{"formula": "Y4AsP2Se", "sg": "P2/m, no. 10", "case": "(001) biaxial strain, ε = -0.75%", "xc": "DFT (r2SCAN)", "lowest optical phonon at the zone centre (negative if imaginary) [cm⁻¹]": 104.7}
{"formula": "Be2Ge2P3Sb", "sg": "C2, no. 5", "xc": "PET-OMat-S (machine-learned potential)", "bulk modulus [GPa]": 71}
{"formula": "MnFe2Ni", "sg": "P4/mmm, no. 123", "case": "at 2.5 gigapascals", "xc": "hybrid DFT (HSE06)", "volume [Å³/atom]": 13}
{"formula": "SrCaIr2Si2", "sg": "P4mm, no. 99", "xc": "MS-PBEl", "density of states within about 0.2 eV of the Fermi level [states/eV per atom]": 0.495}
{"formula": "Ti3RePd2", "sg": "P4/mmm, no. 123", "xc": "HISS", "remark": "without LO-TO splitting", "highest zone-center phonon frequency [cm-1]": 338}
{"formula": "CaHgF4", "sg": "P4/nmm, no. 129", "case": "(2,2) superlattice", "xc": "PET-MAD-S 1.6 (machine-learned potential)", "mean lattice thermal conductivity at 300 K [W/(m K)]": 2.334, "lattice thermal conductivity across the c axis at 300 K [W/(m K)]": 2.726, "lattice thermal conductivity along the c axis at 300 K [W/(m K)]": 1.550, "mean lattice thermal conductivity at 300 K with a single isotope of each element [W/(m K)]": 2.337}
{"formula": "CaZrF6", "sg": "C2/m", "case": "on the lattice of CaTiF6", "xc": "DSH", "computed smallest direct gap [eV]": 14.00}
{"formula": "TaV2C2", "sg": "R-3m", "xc": "SevenNet-0 (machine-learned potential)", "formation energy [eV/atom]": -0.5}
{"formula": "Cd2Zn5S7", "sg": "R3m, no. 160", "xc": "DFT-PBEsol", "remark": "without LO-TO splitting", "highest zone-center phonon frequency [cm-1]": 343}
{"formula": "Sc2S2Te", "sg": "R3m, no. 160", "xc": "r2SCAN+SOC", "remark": "doubtful: it includes the strain energy of another functional's geometry", "formation energy [eV/atom]": -1.9}
{"formula": "AuInAg2", "sg": "P4mm, no. 99", "xc": "hybrid DFT (HSE06)", "computed band gap [eV]": 0.0}
{"formula": "B19 TiAu", "sg": "Pmma", "case": "+1.5% biaxial strain in the (001) plane, other dimensions held", "xc": "AM05", "net magnetic moment [μB/atom]": 0.2}
{"formula": "hexagonal-diamond germanium", "experimental value": "highest zone-centre phonon 299 cm⁻¹ (4-layer polytype, powder, Raman)", "xc": "BEEF-vdW", "remark": "without LO-TO splitting", "highest zone-center phonon frequency [cm-1]": 277}
{"formula": "BaCaBeSb2", "sg": "Cmc2_1, no. 36", "xc": "DFT-PBEsol", "remark": "without LO-TO splitting", "highest zone-center phonon frequency [cm-1]": 366}
{"formula": "Lu2O2Te", "sg": "P-3m1, no. 164", "xc": "AM05", "computed smallest direct gap [eV]": 0.428}
{"formula": "SrCa4O5", "sg": "C2/m", "xc": "DFT-PBEsol", "computed smallest direct gap [eV]": 3.710}
{"formula": "MgScNS", "sg": "P4/mmm, no. 123", "xc": "DFT (r2SCAN)", "computed band gap [eV]": 1.0}
{"formula": "MgSnHg2S4", "sg": "I-42m, no. 121", "xc": "DFT-PBEsol", "volume [Å³/atom]": 26}
{"formula": "Sr3MgO", "sg": "Pm-3m, no. 221", "xc": "DFT-PBEsol", "bulk modulus [GPa]": 34}
{"formula": "TeSe2", "sg": "C2", "case": "at 8 GPa", "xc": "r2SCAN+D3(BJ)", "lattice constant a [Å]": 6.591, "lattice constant b [Å]": 3.806, "lattice constant c [Å]": 5.572, "density [g/cm³]": 6.784, "mean distance to the nearest neighbour [Å]": 2.773, "change in volume [%]": -19.29}
{"formula": "K2MgCdAs2", "sg": "P-4m2", "xc": "DFT (r2SCAN)", "lowest optical phonon at the zone centre (negative if imaginary) [cm⁻¹]": 85.94, "mean lattice thermal conductivity at 300 K [W/(m K)]": 2.399, "lattice thermal conductivity across the c axis at 300 K [W/(m K)]": 3.038, "lattice thermal conductivity along the c axis at 300 K [W/(m K)]": 1.120, "mean lattice thermal conductivity at 300 K with a single isotope of each element [W/(m K)]": 2.422}
{"formula": "NaCsSeO4", "sg": "I-4, no. 82", "xc": "DFT (LDA)", "remark": "doubtful: it includes the strain energy of another functional's geometry", "formation energy [eV/atom]": -1.5}
{"formula": "MgGa2SiAs4", "sg": "I-42m", "xc": "DFT-PBEsol", "formation energy [eV/atom]": -0.3}
{"formula": "HfTaNbC2", "sg": "Imm2, no. 44", "case": "(001) biaxial strain, ε = +1%", "xc": "DFT (r2SCAN)", "remark": "without LO-TO splitting", "highest zone-center phonon frequency [cm-1]": 636}
{"formula": "PbGe6Si", "sg": "P3m1, no. 156", "xc": "hybrid DFT (HSE06)", "density of states within about 0.2 eV of the Fermi level [states/eV per atom]": 0.075}
{"formula": "AgAsCO", "sg": "P2_1/m, no. 11", "xc": "rVV10", "volume [Å³/atom]": 21}
{"formula": "barium diazide (BaN6)", "sg": "Fddd, no. 70", "xc": "DFT-PBEsol", "shear modulus (Hill average) [GPa]": 11.86, "Young's modulus (Hill average) [GPa]": 31.80, "Poisson's ratio (Hill average)": 0.340, "longitudinal speed of sound in a polycrystal [km/s]": 3.966, "transverse speed of sound in a polycrystal [km/s]": 1.952}
{"formula": "ScTiSnN", "sg": "P-3m1, no. 164", "xc": "PET-OMAD-S (machine-learned potential)", "elastic constant C44 [GPa]": 77.47, "Poisson's ratio (Hill average)": 0.254, "longitudinal speed of sound in a polycrystal [km/s]": 5.905, "transverse speed of sound in a polycrystal [km/s]": 3.393, "elastic Debye temperature [K]": 453.1}
{"formula": "ordered CdS0.25Se0.75", "sg": "Pm, no. 6", "case": "+1.6% biaxial strain parallel to (001), zero out-of-plane strain", "xc": "hybrid DFT (HSE06)", "remark": "without LO-TO splitting", "highest zone-center phonon frequency [cm-1]": 247}
{"formula": "RbKAu4P2", "sg": "I-4, no. 82", "xc": "MACE-MPA-0 (machine-learned potential)", "formation energy [eV/atom]": -0.4}
{"formula": "K2MnCl4Br2", "sg": "I4/mmm, no. 139", "case": "(001) biaxial strain, ε = +2.4%", "xc": "PBEsol+DMFT", "largest lasting moment of a d shell in the paramagnet [μB]": 3.299, "largest instantaneous moment of a d shell [μB]": 3.506}
{"formula": "Ti4CO", "sg": "P2/m, no. 10", "xc": "MS0", "volume [Å³/atom]": 13}